Computed values

We ran rev-vdW-DF2 on Ba2N2F (C2/c, no. 15) (+2% biaxial strain in the (001) plane, other dimensions held) and found that its N(E) within ~0.2 eV of E_F is 0.401 states/eV per atom. When Cu3IrMg4 (P4/mmm, no. 123) is calculated with WC, the N(E) within ~0.2 eV of E_F is 0.396 states/eV per atom. When AuTiZr (Imma, no. 74) is calculated with r2SCAN, the N(E) within ~0.2 eV of E_F is 1.244 states/eV per atom, the direction-averaged ω_p is 3.543 eV and the direction-averaged ρλ is 10.89 10⁻¹⁶ Ω m². We ran r2SCAN+SOC on AgCa2Sr (P4mm, no. 99) and found that its N(E) within ~0.2 eV of E_F is 0.930 states/eV per atom and its average Fermi velocity is 3.688 10⁵ m/s. We ran r2SCAN on NbTa2CN2 (Pm, no. 6) and found that its N(E) within ~0.2 eV of E_F is 0.212 states/eV per atom, its direction-averaged ω_p is 3.622 eV and its direction-averaged ρλ is 20.70 10⁻¹⁶ Ω m². When PtNi (R-3m) (on the lattice of CuNi) is calculated with optB86b-vdW, the N(E) within ~0.2 eV of E_F is 1.346 states/eV per atom, the average Fermi velocity is 3.728 10⁵ m/s, the spin polarization near the Fermi level is -47.30 % and the maximum site-projected spin moment is 0.590 Bohr magnetons. As measured, unstrained Ni0.5Pt0.5 (alloy, Fm-3m) has an ordered moment of 0.28 μB (for Ni, magnetic diffuse neutron scattering). We ran HSE06 on In4Sn (C2/m) (-0.75% biaxial strain in the (001) plane) and found that its N(E) within ~0.2 eV of E_F is 0.418 states/eV per atom, its strain energy E_s is 0.979 meV per atom and its ⟨σ_∥⟩ (tension positive) is -0.811 GPa. When PtRh2Cu3 (P3m1, no. 156) is calculated with MS2, the N(E) within ~0.2 eV of E_F is 1.113 states/eV per atom. When Ag2MgSc3 (P4/mmm, no. 123) is calculated with HSE06, the N(E) within ~0.2 eV of E_F is 0.591 states/eV per atom, the shear modulus (VRH average) is 34.60 GPa, the VRH Young's modulus is 88.43 GPa, the C11 is 104.3 GPa, the C12 is 54.37 GPa and the C13 is 54.88 GPa. We ran optB86b-vdW on PbHfS3Te (P3m1, no. 156) and found that its N(E) within ~0.2 eV of E_F is 0.398 states/eV per atom. When MnAuO2 (C2/m, no. 12) is calculated with PBEsol+SOC (remark: not the ground state), the N(E) within ~0.2 eV of E_F is 0.152 states/eV per atom, the maximum site-projected spin moment is 3.632 Bohr magnetons and the magnitude of the largest atomic orbital magnetic moment is 0.007 Bohr magnetons. When ZrTaC (P3m1, no. 156) is calculated with HSE06, the N(E) within ~0.2 eV of E_F is 0.875 states/eV per atom and the average Fermi velocity is 3.091 10⁵ m/s. We ran LAK on NiTaSi (F-43m, no. 216) (at 10 GPa) and found that its N(E) within ~0.2 eV of E_F is 0.632 states/eV per atom and its average Fermi velocity is 4.211 10⁵ m/s. When BiScS2 (C2/c, no. 15) is calculated with HISS, the N(E) within ~0.2 eV of E_F is 0.113 states/eV per atom. We ran PBEsol on InHgPTe (R3m, no. 160) (+3% biaxial strain in the (10-10) plane, other dimensions held) and found that its N(E) within ~0.2 eV of E_F is 0.050 states/eV per atom, its strain energy E_s is 19.18 meV per atom and its ⟨σ_∥⟩ (tension positive) is 3.238 GPa. When BaAgBi (P-6m2) (on the lattice of BaAgSb) is calculated with LDA, the N(E) within ~0.2 eV of E_F is 0.309 states/eV per atom and the average Fermi velocity is 2.462 10⁵ m/s. When ordered TaSi0.5Ge1.5 (C2, no. 5) is calculated with PBEsol, the N(E) within ~0.2 eV of E_F is 0.366 states/eV per atom, the shear modulus (VRH average) is 93.85 GPa, the VRH Young's modulus is 236.9 GPa, the direction-averaged ω_p is 4.393 eV, the direction-averaged ρλ is 15.40 10⁻¹⁶ Ω m² and the Poisson's ratio from the Hill-averaged bulk and shear moduli is 0.262. When BAl3N3Sb (P3m1, no. 156) is calculated with r2SCAN+rVV10, the N(E) within ~0.2 eV of E_F is 0.141 states/eV per atom. We ran r2SCAN on Gd4P3Sb (Cmmm) and found that its N(E) within ~0.2 eV of E_F is 0.077 states/eV per atom, its spin polarization near the Fermi level is 55.17 %, its shear modulus (VRH average) is 52.79 GPa, its VRH Young's modulus is 129.3 GPa, its maximum site-projected spin moment is 7.042 Bohr magnetons and its Poisson's ratio from the Hill-averaged bulk and shear moduli is 0.224. When CuAu2Sc3 (P4/mmm, no. 123) is calculated with PBEsol, the N(E) within ~0.2 eV of E_F is 0.746 states/eV per atom, the shear modulus (VRH average) is 41.31 GPa, the VRH Young's modulus is 110.2 GPa, the C11 is 143.3 GPa, the C12 is 95.02 GPa and the C13 is 91.08 GPa. We ran LDA on Al4Pd5Mg (P4/mmm, no. 123) and found that its N(E) within ~0.2 eV of E_F is 0.334 states/eV per atom. When Al3Cu2Ti (Pm, no. 6) is calculated with r2SCAN+SOC, the N(E) within ~0.2 eV of E_F is 0.355 states/eV per atom. When HgHfTe2 (R-3m, no. 166) is calculated with optB88-vdW, the N(E) within ~0.2 eV of E_F is 0.203 states/eV per atom and the average Fermi velocity is 4.358 10⁵ m/s. When Ni2RuY3 (P4/mmm, no. 123) (on the lattice of Y3RuAu2) is calculated with r2SCAN, the N(E) within ~0.2 eV of E_F is 0.588 states/eV per atom, the direction-averaged ω_p is 4.217 eV, the intraband plasma frequency ω_p (E ∥ ab) is 3.698 eV, the free-carrier plasma energy in the c direction is 5.098 eV, the direction-averaged ρλ is 14.59 10⁻¹⁶ Ω m² and the (ρλ)_ab is 18.08 10⁻¹⁶ Ω m².